Computed values

Crystal	Space group	System	Theory	Volume per atom [Å3/atom]	experiment
W2CoB2	Immm	-	r2SCAN meta-GGA	10.2	volume = 10.26 Å³/atom (diffraction)
indium vanadate-V	-	-	r²SCAN+rVV10	10.9	InVO4 (Cmcm): volume = 13.53 Å³/atom (diffraction)
Pd₂ZrLu	No. 59	-	r2SCAN meta-GGA	19.9	-
MgCs₃H₅	No. 123	-	r2SCAN meta-GGA	22.4	MgCs3H5 (I4/mcm): volume = 24.90 Å³/atom (diffraction)
CoAsS (cobalt sulfarsenide)	No. 31	-	r²SCAN+rVV10	14.6	CoAsS (Pca21): volume = 14.49 Å³/atom (diffraction)
Pa₂N₂Te	No. 164	-	r²SCAN+rVV10	19.6	-
InBe₂F₇	No. 4	-	r²SCAN+rVV10	13.5	-
Al₄Pt₃Ba	No. 123	-	r2SCAN meta-GGA	19.8	-
BaLa3Ga5Al	Amm2	-	r2SCAN meta-GGA	27.5	-
Al₆YSr	No. 129	-	r2SCAN meta-GGA	21.8	-
BePb₇I₁₆	No. 8	spin polarization neglected	rev-vdW-DF2	41.9	-
AlLaF₆	No. 148	-	r²SCAN+rVV10	11.2	-
ZnCdBaO₃	No. 44	-	r2SCAN meta-GGA	14.8	-
AuCuO₂	No. 12	-	r2SCAN meta-GGA	12.7	-
Cu5In2Al3O10	C2/m	-	r2SCAN meta-GGA	11.3	-
Pd₂Ta	No. 71	-	r2SCAN meta-GGA	15.5	volume = 15.36 Å³/atom (diffraction)